Calculated properties

| Crystal | Symmetry | System | Method | Volume [Å³/atom] | experimental value |
|---|---|---|---|---|---|
| BaCO3 | R3m | +4.5% uniaxial strain along [0001] | PBE+D3(BJ) | 15.6 | unstrained BaCO3 (Pnma): volume = 15.22 Å³/atom (diffraction) |
| fluorite-type PtSn2 | - | -1.5% strain applied along the [111] axis | MACE-MPA-0 (machine-learned potential) | 23.5 | unstrained PtSn2 (Fm-3m): volume = 22.19 Å³/atom (diffraction) |
| HfTi2N3 (hafnium titanium nitride) | I4/mmm, tetragonal | - | PW91 | 10.5 | - |
| AuIn2 | Fm-3m | - | DFT (r2SCAN) | 23.7 | volume = 22.91 Å³/atom (diffraction) |
| GaAlP2 (gallium aluminum phosphide) | P-4m2, tetragonal | - | PET-OMat-S (machine-learned potential) | 20.9 | - |
| Nb2ZrCN2 | P3m1 | - | DFT (PBEsol) | 11.1 | - |
| In | I4/mmm | at 0.5 GPa | PET-OMat-S (machine-learned potential) | 27.1 | In (I4/mmm) at ambient pressure: volume = 26.02 Å³/atom (diffraction) |
| MgO (magnesium oxide) | - | at 3 GPa | DFT (PBEsol) | 9.2 | MgO (Fm-3m) at ambient pressure: volume = 9.35 Å³/atom (300 K, diffraction) |